Simulation summary

| compound | symmetry | method | volume [Å³ per atom] | expt. |
|---|---|---|---|---|
| monoclinic Ir3RuNb2 | P2/m | PET-OMat-S (machine-learned potential) | 15 | - |
| tetragonal HfSb2 | I4/mcm | PET-OMat-S (machine-learned potential) | 24 | HfSb2 (Pnnm): volume = 24.00 Å³/atom (diffraction) |
| monoclinic PbIr4Ge3 | Pm | DFT (r2SCAN) | 17 | - |
| orthorhombic Ag4Au3 | Immm | EAM (force field) | 17 | - |
| orthorhombic Sc3Ca2Li3 | Amm2 | hybrid DFT (HSE06) | 27 | - |
| triclinic MgCaP2TeSe5 | P1 | rev-vdW-DF2 | 26 | - |
| ZrTiCo2Ge2 | Pmn21 | PET-OMat-S (machine-learned potential) | 15 | - |
| monoclinic Ga5NPAs3 | Cm | PET-OMat-S+D3(BJ) (machine-learned potential) | 20 | - |
| trigonal Nb2SrO6 | P-31m | vdW-DF3-opt1 | 14 | Nb2SrO6 (P21/c): volume = 13.18 Å³/atom (diffraction) |
| monoclinic AlAuS2 | C2/c | PET-MAD-S 1.6 (machine-learned potential) | 19 | - |
| monoclinic Y8C2Se3S | C2/m | PET-OMAD-S (machine-learned potential) | 24 | - |
| monoclinic RhNiTa | C2 | vdW-DF2 | 15 | - |
| tetragonal Hf3La4 | I4/mmm | DFT (PBEsol) | 28 | - |
| AgGaS2 | Pmn21 | hybrid DFT (HSE06) | 22 | AgGaS2 (I-42d): volume = 21.30 Å³/atom (diffraction) |
| tetragonal Ga2Ir4Sr4SiGe | I4mm | BEEF-vdW | 24 | - |
| orthorhombic MgAs2 | Pna21 | DFT (PBEsol) | 27 | - |
| inverse Heusler CoFe2Ge | - | DFT (PBEsol) | 11 | - |
| monoclinic In2ScYN4 | P21/m | DFT (PBEsol) | 13 | - |
| HfTi3Pt6 | Amm2 | DFT (r2SCAN) | 16 | - |
| rhombohedral Sc2CF2 | R-3m | r²SCAN+D3(BJ) | 13 | - |
| tetragonal CrTiHf2N4 | I-4m2 | DFT (r2SCAN) | 11 | - |
| Ta3W2Mo2 | P-1 | PET-MAD-S 1.6 (machine-learned potential) | 17 | - |
| tetragonal OsK2O2Cl4 | I4/mmm | SevenNet-l3i5 (machine-learned potential) | 25 | volume = 23.76 Å³/atom (diffraction) |
| CoPt2Al4 | C2/m | MACE-MPA-0 (machine-learned potential) | 15 | - |